Crystal, Space group, Case, Method, Remark, Result, experiment
Ge5Si, P-3m1, -, r2SCAN, without LO-TO splitting, highest-frequency Γ mode without LO–TO splitting 399 1/cm, -
In3GaS4, -, "atomically thin sheet, both in-plane lattice constants changed by +1%", PBEsol, doubtful, hole effective mass mh* harmonically averaged over directions 9.065 m0, -
monoclinic Al6P2As3Sb, Cm, at the lattice parameters of Ga6P2As3Sb, PBEsol, -, calculated Eg (direct) 0.986 eV, -
beta-NbNO, -, "(001) plane strained biaxially by +3%, remaining dimensions unchanged", PBE, doubtful, hole effective mass mh* harmonically averaged over directions 1.161 m0, -
tetragonal TiCo2Ni, P4/mmm, "(100) plane strained biaxially by +1.6%, remaining dimensions unchanged", LDA, -, calculated band-gap energy 0.00 eV, -
VB2O4F, P32, -, PBE+U, -, cell parameter a 6.154 Å; unit-cell edge length c 6.361 Å, -
beta-tin Si, I41/amd, +2% biaxial strain in the (001) plane, LAK, -, volume per atom 15.3 Å3/atom, unstrained Si (Fd-3m): volume = 20.02 Å³/atom (diffraction)
In2SeS, -, "sheet, +1.2% biaxial strain in its plane", PBEsol, doubtful, E_vac − E_CBM 4.66 eV, -